Computed values

[TASK] Au5Hf in Cmmm: near-Fermi-level density of states (DOS, window half-width ≈ 0.2 eV) = 0.367 states/eV per atom
[HSE06] Zr3Hf3B3N2 in Cm: near-Fermi-level density of states (DOS, window half-width ≈ 0.4 eV) = 0.252 states/eV per atom
[r2SCAN] ZnNi2Co3Si9 in C2/m, dopants on nearby sites: minimum Zn–Zn separation = 2.665 Å
[SG4] FeMgRb2H6 in P-3m1: average electron effective mass = 1.52 m_0
[r2SCAN] Ni4MgP2 (11-20) in R-3m, 9.4 Å slab: surface energy γ = 1.53 J/m^2
[PBEsol+DMFT] Y3Fe2B2N3 in I4/mmm, neutral Fe vacancy, 50-atom cell: long-time d-shell moment in the paramagnet (maximum over sites) = 1.414 μ_B, largest instantaneous d-shell magnetic moment = 2.201 μ_B
[r2SCAN] Pt3Mg5 (101) in I4/mcm, 4.7 Å slab (remark: doubtful): near-Fermi-level density of states (DOS, window half-width ≈ 0.2 eV) = 0.370 states/eV per atom
[r2SCAN] TlBaSb (10-10) in P63mc, 4.2 Å slab (remark: doubtful: it includes the strain energy of another functional's geometry): surface energy γ = 0.66 J/m^2
[LDA] Zr6IrTe2 in P-62m: calculated bandgap energy = 0.00 eV
[PBEsol] Ni2PdPt2Fe5 in P4/mmm: formation energy = -0.08 eV/atom
[HSE06] Y2C3N6 in C2/m, Be substituting for C (site 2 of 2), 1 in 9 (remark: doubtful: the run may have ended in a false, metastable or unconverged electronic or spin state): calculated largest gap near EF = 1.705 eV, calculated energy gap between occupied and unoccupied states = 1.705 eV, total spin magnetic moment of the cell = 2 μ_B, maximum site-projected spin moment = 0.659 μ_B
[r2SCAN] Mo3S5Te, S-site Se (site 3 of 5) in a sheet, substituted fraction x = 1/15 (remark: doubtful): E_vac − E_VBM = 5.42 eV
[r2SCAN] L12 Pd3Fe, Fe-site Al, dopant: Al, 12.5%: near-Fermi-level density of states (DOS, window half-width ≈ 0.4 eV) = 0.688 states/eV per atom, spin polarization ratio near the Fermi energy = -36.53 %, total spin magnetic moment of the cell = 30.98 μ_B, maximum site-projected spin moment = 3.576 μ_B
[r2SCAN] ZnHg4Se5 in I-4m2, Zn-site Ag, substituted fraction x = 1/5: cell length a = 4.301 Å, c-axis lattice parameter = 30.49 Å, ⟨d⟩ from the doped site to its 4 NNs = 2.638 Å, ΔV/V (per-atom volumes) = 0.459 %
[HSE06+D3(BJ)] Cu2Te in C2/m, neutral Te interstitial, 24-atom cell: near-Fermi-level density of states (DOS, window half-width ≈ 0.4 eV) = 0.198 states/eV per atom
[r2SCAN] Ag4Sc in I4/m, Ag-site Pb, dopant: Pb, 6.25%: cell length a = 6.650 Å, c-axis lattice parameter = 4.136 Å, ⟨d⟩ from the doped site to its 12 NNs = 3.021 Å, ΔV/V (per-atom volumes) = 3.104 %
[PBEsol] V2Sc2O7 in C2/m, O-site S (2-fold site), dopant: S, 14.3%: total spin magnetic moment of the cell = 2 μ_B, maximum site-projected spin moment = 0.747 μ_B
[r2SCAN] AlIn3Pd4 in R3, neutral N at an interstitial site, 32 atoms per supercell (remark: doubtful): near-Fermi-level density of states (DOS, window half-width ≈ 0.4 eV) = 0.251 states/eV per atom
[PET-OMat-S (machine-learned potential)] Ti2Ge (001) in I4/mmm, 21.4 Å slab: surface energy γ = 1.38 J/m^2
[HSE06] PdPt6Ca3B2 in C2/m, Pt-site Au, substituted fraction x = 1/18: near-Fermi-level density of states (DOS, window half-width ≈ 0.4 eV) = 0.182 states/eV per atom
[HLE16] Sc3InAl4N8 in Pm, neutral N vacancy (site 2 of 8), 48-atom cell: total spin magnetic moment of the cell = 0.996 μ_B, maximum site-projected spin moment = 0.231 μ_B
[r2SCAN+D3(BJ)] SnAuCa4N2 in Amm2: calculated bandgap energy = 0.00 eV
[MS-PBEl] Zn2LaBaSi2 (11-20) in P-3m1, 8.5 Å slab (remark: doubtful: it includes the strain energy of another functional's geometry): surface energy γ = 0.97 J/m^2
[HSE06] IrLiRb2H6 (11-20) in P-3m1, 11.8 Å slab: E_vac − E_VBM = 4.89 eV
[LDA] InAlSc2YN5 in C2/m (remark: doubtful): average electron effective mass = 0.40 m_0
[vdW-DF2] Mg2ZnS2Te in Cmc21: calculated bandgap energy = 2.15 eV
[PET-OMAD-S (machine-learned potential)] Ag2GeS3 (100) in Imm2, 5.7 Å slab: surface energy γ = 0.32 J/m^2
[PBEsol] Sn2V in I4/mcm: volume per atom = 19.6 Å3/atom [measured: Sn2V (Fddd): volume = 20.24 Å³/atom (diffraction)]
[r2SCAN+rVV10] AgLaSeTe (11-20) in R-3m, 11.8 Å slab: calculated bandgap energy = 1.84 eV
[r2SCAN+SOC] anti-Ruddlesden–Popper Bi2Ca4O, Bi-site Se, substituted fraction x = 1/10 (remark: doubtful): energy of substitution = -0.79 eV
[r2SCAN] Ti2ZnN in P63/mmc, Bi substituting for Ti, 6.25% Bi: cell length a = 3.012 Å, c-axis lattice parameter = 13.72 Å, ⟨d⟩ from the doped site to its 3 NNs = 2.619 Å, ΔV/V (per-atom volumes) = 3.596 %
[r2SCAN+SOC] In3Pt2Ca3 in P-62m: formation energy = -0.73 eV/atom